Calculations on Mg3PN [Pm-3m] with r2SCAN+rVV10 yield a heat of formation of -0.91 eV/atom.
Calculations on Fe4CoZnO8 [R3m] with DFT-HSE06 yield a computed bandgap of 2.08 eV. When Fe4CoZnO8 (alloy, Fd-3m) is measured, the band gap is 1.31 eV (diffuse reflectance).
With DFT-HSE06, we obtain for Fe2(SeO3)3 [P63/m] a computed minimum direct energy gap of 3.68 eV, a ρ_calc of 3.96 g/cc and a decomposition energy (negative if stable) of -27 meV per atom.
With G0W0 from HSE06, we obtain for Al2Ca5Sb6 [Pbam] a lowest direct HSE06+G0W0 bandgap of 0.90 eV and an excess of the smallest direct quasiparticle bandgap over the fundamental one in one-shot GW from HSE06 of 0.00 eV. In the lab, it shows a band gap of 0.5 eV.
With DFT-r2SCAN, we obtain for the (02-21) Y2SeS surface [R3m] a γ_surf of 1.10 J/m2.
With DFT-r2SCAN, we obtain for Mn6Co6Ga3Ge [R-3m] a heat of formation of -0.22 eV/atom.
Calculations on GaCoMg [Imma] with DFT-PBEsol yield a volume per atom of 14.2 Å3/atom.
With rev-vdW-DF2, we obtain for Bi3Te2Se [P-3m1] a ρ_calc of 8.00 g/cc, a decomposition energy (negative if stable) of 1 meV per atom and a density of states at the Fermi level of 0.04 per eV per atom.
Calculations on In2CaCl4 [Pbam] with DFT-r2SCAN yield an incompressibility of 11 GPa.
Calculations on GaFe8 [I4/mmm] with DFT-r2SCAN yield a net magnetic moment μ of 2.32 μB/atom.
With DFT-r2SCAN, we obtain for ZnSeO4 [I-4] a volume per atom of 16.7 Å3/atom.
Calculations on SnTc2Ti3 [P-3m1] with DFT-PBEsol yield an incompressibility of 180 GPa.
Calculations on VTe3 [Cmcm] with r2SCAN+DMFT at 600 K with a fixed double counting yield a magnetic-ion character at the poorer band edge in DMFT, set to 0 if gapless or if a wide band determines the gap of 0.00 %.
Calculations on Ta4Ti [R-3m] with DFT-r2SCAN yield a volume per atom of 17.9 Å3/atom.
Calculations on calcite-type AlBO3 [R-3c] with derived from AFQMC on cohesion (with the RPA's size correction) yield an electron correlation contribution to the cohesive energy of 1.86 eV/atom.
With DFT-r2SCAN, we obtain for Sc2FeSi2 [C2/m] an incompressibility of 110 GPa.